When AgCd2GaS4 (Pmn21) is measured, a = 8.139, b = 6.939, c = 6.601 Å (293 K, diffraction, on the paper's own axes).
Q: What does DFT-PBEsol give for wurtz-stannite AgCd₂GaS₄?
A: The unit cell dimension a is 8.068 Å, the cell length b is 6.884 Å and the cell length c is 6.576 Å.

Task: estimate the MS2 result for spinel ZnGa₂O₄ (#227).
Answer: ΔE_f -1.8 eV per atom

Task: estimate the vdW-DF2 result for Ce₃Ga₃Ge₂O₁₀S₃ (#190).
Answer: unit cell dimension a 10.417 Å and cell length c 7.582 Å

In experiments on TaCl5 (C2/m), the volume is 26.38 Å³/atom (193 K, diffraction).
Task: estimate the DFT (r2SCAN) result for TaCl₅ (#12).
Answer: volume per atom 29 A^3/atom

Experiment gives SbI3 (R-3) a = 7.48 Å (BiI3 type).
Task: estimate the r²SCAN-L result for trigonal SbI₃.
Answer: unit cell dimension a 7.606 Å and cell length c 21.532 Å

In experiments on AuI (P42/ncm), the formation enthalpy is 0 eV/atom (powder, 298.15 K, evaluated thermochemical table).
Task: estimate the r²SCAN0 result for AuI (P42/ncm).
Answer: ΔE_f -0.2 eV per atom

In the lab, CsLaP4O12 (P21) shows a volume of 16.23 Å³/atom (293 K, diffraction).
Task: estimate the r²SCAN+D4 result for CsLaP₄O₁₂ (#4).
Answer: volume per atom 16 A^3/atom

Measurements on Fe3Al2Si4 (Cmcm) find a volume of 12.81 Å³/atom (293 K, diffraction).
Q: What does r²SCAN+D4 give for Fe₃Al₂Si₄ (#63)?
A: The volume per atom is 12 A^3/atom.

In the lab, CuGaO2 (R-3m) shows a volume of 11.32 Å³/atom (diffraction).
Q: What does revPBE+D3 give for delafossite CuGaO₂ (#166)?
A: The volume per atom is 11 A^3/atom.

In experiments on FeOCl (Pmmn), a = 3.79 Å (on the paper's own axes).
Q: What does r²SCAN+D4 give for FeOCl (#59)?
A: The unit cell dimension a is 3.319 Å, the cell length b is 3.724 Å and the cell length c is 7.919 Å.

Experiment gives NdB6 (Pm-3m) a volume of 10.05 Å³/atom (diffraction).
Q: What does BLYP give for NdB₆ (#221)?
A: The volume per atom is 10 A^3/atom.

As measured, ZnGeAs2 (I-42d) has a band gap of 1.15 eV.
Task: estimate the G0W0@r²SCAN result for chalcopyrite ZnGeAs2 (I-42d) (on the r2SCAN structure).
Answer: computed E_g^dir 1.02 eV

Experimentally, TaN (phase not stated) has a formation enthalpy of -58.2 kcal/mol (298 K).
Q: What does r²SCAN, corrected for spin-orbit coupling give for δ-TaN?
A: The ΔE_f is -1.0 eV per atom.

Experimentally, MgTiO3 (R-3) has a volume of 10.25 Å³/atom (diffraction).
Task: estimate the B3LYP result for geikielite (MgTiO3) (R-3).
Answer: volume per atom 10 A^3/atom

Q: What does DFT-PBEsol give for Na₂Ti₂Sb₂O (#139)?
A: The ΔE_f is -1.1 eV per atom.

In experiments on AgAsSe2 (R-3m), a = 3.915, c = 20.376 Å (diffraction).
Task: estimate the optB86b-vdW result for AgAsSe₂ (#166).
Answer: unit cell dimension a 3.903 Å and cell length c 19.399 Å